Simulation summary

- B1 cadmium sulfide: DD-RSH-CAM calculated Eg^dir 2.866 eV; vs lab value: CdS (wurtzite, P63mc): band gap 2.42 eV (at Γ)
- rhombohedral AlN (aluminum nitride) [R3m, No. 160], [0001] axis strained uniaxially by +0.8%: DFT (r2SCAN) calculated Eg^dir 4.901 eV; vs lab value: AlN (F-43m): smallest direct gap 5.93 eV (film, spectroscopic ellipsometry)
- monoclinic ordered Ca2ZnSb0.5As0.5Bi [Cm, No. 8]: RS-DDH calculated Eg^dir 0.673 eV
- orthorhombic Be2CdSSe2 [Cmc21, No. 36], constrained to the Be2ZnSSe2 lattice: hybrid DFT (HSE06) calculated Eg^dir 3.855 eV
- Y3Ag4InS8 [C2/m]: hybrid DFT (HSE06) calculated Eg^dir 2.034 eV
- SnSi3 [P-4m2], +3% uniaxial strain along [100], other dimensions held: evGW0@r2SCAN calculated Eg^dir 0.744 eV
- cubic CdZrF6 (cadmium hexafluorozirconate) [Fm-3m, No. 225]: hybrid DFT (HSE06) calculated Eg^dir 8.609 eV
- monoclinic LiHgBr3 [C2/m, No. 12], (001) plane strained biaxially by +0.5%: sX-LDA calculated Eg^dir 2.723 eV
- cubic GeC2N4 [Pn-3m, No. 224]: DD-r2SCANH calculated Eg^dir 7.917 eV
- Mg3ZnO4 [Cmmm]: r2SCAN0 calculated Eg^dir 6.602 eV
- monoclinic RbNaMgO2 [C2/c, No. 15], pressure: 10 GPa: HSE12 calculated Eg^dir 5.547 eV
- hexagonal ZnTe (zinc telluride) [P6422, No. 181], [1-100] axis strained uniaxially by -0.8%: HSEsol calculated Eg^dir 1.292 eV; vs lab value: unstrained ZnTe (cubic, F-43m): band gap 2.26 eV (300 K)
- rhombohedral ordered Rb0.5K0.5Ba0.5Sr0.5Br3 [R3, No. 146]: DD-r2SCANH calculated Eg^dir 7.606 eV
- orthorhombic In2GaSb3 [Cmc21, No. 36]: hybrid DFT (HSE06) calculated Eg^dir 0.314 eV
- cubic Rb3PSe4 [I-43m, No. 217], constrained to the Rb3SbSe4 lattice: GW (G0W0 from PBE) calculated Eg^dir 3.827 eV
- hexagonal Cd2HgS3 [P63mc, No. 186]: mTASK calculated Eg^dir 1.708 eV
- rhombohedral ordered Mg0.2Zn0.8Se0.6Te0.4 [R3m, No. 160]: hybrid DFT (HSE06) calculated Eg^dir 1.557 eV
- Al2BP2As [P3m1]: hybrid DFT (HSE06) calculated Eg^dir 2.081 eV
- K2PtF6 [Fm-3m]: vdW-DF2 calculated Eg^dir 2.289 eV
- monoclinic GeSiN2O [Cm, No. 8], +1.5% biaxial strain parallel to (001), zero out-of-plane strain: rSCAN calculated Eg^dir 4.080 eV
- TlPbFCl2 [P21/m]: hybrid DFT (HSE06) calculated Eg^dir 4.147 eV
- Al5P4Sb [R3m], -0.5% biaxial strain in the (0001) plane: hybrid DFT (HSE06) calculated Eg^dir 1.425 eV
- monoclinic Hf2PtSe3Te3 [Cm, No. 8], [010] axis strained uniaxially by -3%: HSE06+D3(BJ) calculated Eg^dir 0.658 eV
- MgHg2Cl6 [C2/m]: LDA (VWN) calculated Eg^dir 2.143 eV